Computed values

Calculations on sodium niobate in Cmc21 with r²SCANh yield a volume per atom of 12 A^3/atom. Measurements on NaNbO3 (Pbcm) find a volume of 11.92 Å³/atom (diffraction).

With r²SCAN+rVV10, we obtain for PbGeTe2 in Pm a volume per atom of 32 A^3/atom.

Calculations on Ti2Sn3O10 in Pca21 with r2SCAN yield a volume per atom of 11 A^3/atom.

Calculations on (NH4)3Pb3BiTe4F4 in P3m1 with optB86b-vdW yield a volume per atom of 17 A^3/atom.

With r2SCAN, we obtain for LiLaGaNbN4 in P31 a volume per atom of 14 A^3/atom.

Calculations on Mg3CdZn4Si6As12S2 in P1 with r²SCANh yield a volume per atom of 22 A^3/atom.

Calculations on Li2VO3 in C2/m with r²SCAN+U yield a volume per atom of 9 A^3/atom.

With r2SCAN, we obtain for LiAgAl2Te4 in Pc a volume per atom of 30 A^3/atom.

With r2SCAN, we obtain for HfNbAs in Pnma a volume per atom of 18 A^3/atom.

With r²SCANh, we obtain for ZnGa2SnN4 in Pc a volume per atom of 12 A^3/atom.

Calculations on Sc4As2Se3 in Immm with r2SCAN yield a volume per atom of 23 A^3/atom.

Calculations on SbTe2 in P-3m1 with r²SCAN+D4 yield a volume per atom of 32 A^3/atom.

With r2SCAN, we obtain for Rb2UWSb2O12 in P2 a volume per atom of 18 A^3/atom.

Calculations on LiScAl2 in F-43m with r²SCAN+rVV10 yield a volume per atom of 17 A^3/atom.

Calculations on Ba6Ga2N6HI in Pm with r2SCAN yield a volume per atom of 25 A^3/atom.

With r²SCAN+rVV10, we obtain for NaGa3SnP4 in P3m1 a volume per atom of 22 A^3/atom.